Calculated properties

W2Tl3Cl9 (R3m) / r2SCAN+U / density: 5.62 g/cm³ / energy above competing phases: -12 meV/atom
Li2RbBP2 (I4/mmm) / LAK / net magnetic moment: 0.00 μB per atom
MoMgTeO6 (P2_12_12) / HSE / computed least direct gap: 4.33 eV / computed band gap with spin-orbit coupling: 4.22 eV
CsCuO2 (I41/amd) / GGA-PBE / net magnetic moment: 0.00 μB per atom
VCdTlO4 (Cc) / r²SCAN / computed band gap: 2.99 eV
RbGeI3 (Pna21) / r2SCAN+rVV10 / volume: 40.6 Å³ per atom [lab value: RbGeI3 (Pm-3m): volume = 43.07 Å³/atom (diffraction)]
GaNiHf (P-6m2) / GGA-PBE / formation energy: -0.53 eV per atom
RaBaSiS4 (Pnma) / DD-RSH-CAM with spin-orbit coupling / computed band gap: 4.91 eV
NiLuO3 (R3) / r2SCAN+U / largest atomic moment: 1.48 μB / magnetisation: 0.22 T / lead of parallel spins over the best other order: 27 meV per magnetic atom [lab value: NiLuO3 (monoclinic P21/n, P21/c): ordered moment = 0.7 μB (for Ni, smaller-moment Ni site, charge-ordered)]
inverse spinel In2NiS4 (Imma) / r2SCAN+rVV10 / computed band gap: 1.28 eV
BeSiO3 (C2221) / r²SCAN / formation energy: -2.87 eV per atom
cubic CoLaO3 (Pm-3m) / r²SCAN / largest atomic moment: 1.78 μB / magnetisation: 0.42 T [lab value: CoLaO3 (phase not stated): saturation moment per atom = 0.14 μB (epitaxial film under tensile strain)]
LaRbO2 (R-3m) / the RPA on the volume (on PBEsol's orbitals) / volume by the RPA: 19.66 Å³ per atom [lab value: volume = 19.82 Å³/atom (diffraction)]
GdBN2 (R-3m) / GGA-PBE / bulk modulus: 114 GPa
Bi2LaLi2Na (P-3m1) / r²SCAN / bulk modulus: 37 GPa
tetragonal Ni2BaAs2 / r2SCAN+rVV10 / formation energy: -0.76 eV per atom
MnRbCl3 (Pnma) / r2SCAN+U+rVV10 / formation energy: -1.94 eV per atom [lab value: MnRbCl3 (hexagonal, hexagonal BaTiO3 type, P63/mmc): formation enthalpy = -224.7 kcal/mol, or -1.949 eV/atom (298 K, solution calorimetry)]
PdSe2Br6 (P-1) / HSEsol / computed least direct gap: 2.68 eV / density: 4.15 g/cm³ / energy above competing phases: 9 meV/atom
InAuK2Sb2 (Pmm2) / HSEsol / net magnetic moment: 0.00 μB per atom
TaKCs2S4 (P2_12_12_1) / r²SCAN / computed least direct gap: 3.26 eV / computed band gap with spin-orbit coupling: 3.23 eV
Na6O5S2 (F-43m) / HSE / computed least direct gap: 3.07 eV
Pd3FeB (Pm-3m) / r²SCAN / net magnetic moment: 0.00 μB per atom
Ga4B3O9F3 (P2) / r²SCAN / volume: 9.0 Å³ per atom
VMn2O4 (Imma) / r2SCAN+U / computed least direct gap: 0.93 eV
YCsTe2 (R-3m) / r²SCAN / density: 4.98 g/cm³ / energy above competing phases: -80 meV/atom / cohesive energy: 4.00 eV/atom
ScLiGe2O6 (Pmn2_1) / r²SCAN / density: 5.25 g/cm³ / energy above competing phases: 82 meV/atom / cohesive energy: 5.40 eV/atom
ScTl3F6 (C2/m), no spin / r²SCAN / computed band gap: 3.98 eV
calomel (HgCl) / r2SCAN+D4 / volume: 27.4 Å³ per atom [lab value: volume = 27.35 Å³/atom (diffraction)]
stannite Cu2ZnSiTe4 (I-42m) / HSEsol / computed band gap: 1.08 eV [lab value: band gap = 1.47 eV (stannite, 300 K, direct)]
Rh2AcP2 (I4/mmm) / r²SCAN / density: 8.73 g/cm³ / cohesive energy: 5.38 eV/atom / states at Fermi level: 0.66 per eV per atom
AuNaTe2 (P4/mbm) / HSEsol / formation energy: -0.42 eV per atom
WMn2B2 (P42/mnm) / r²SCAN / volume: 9.9 Å³ per atom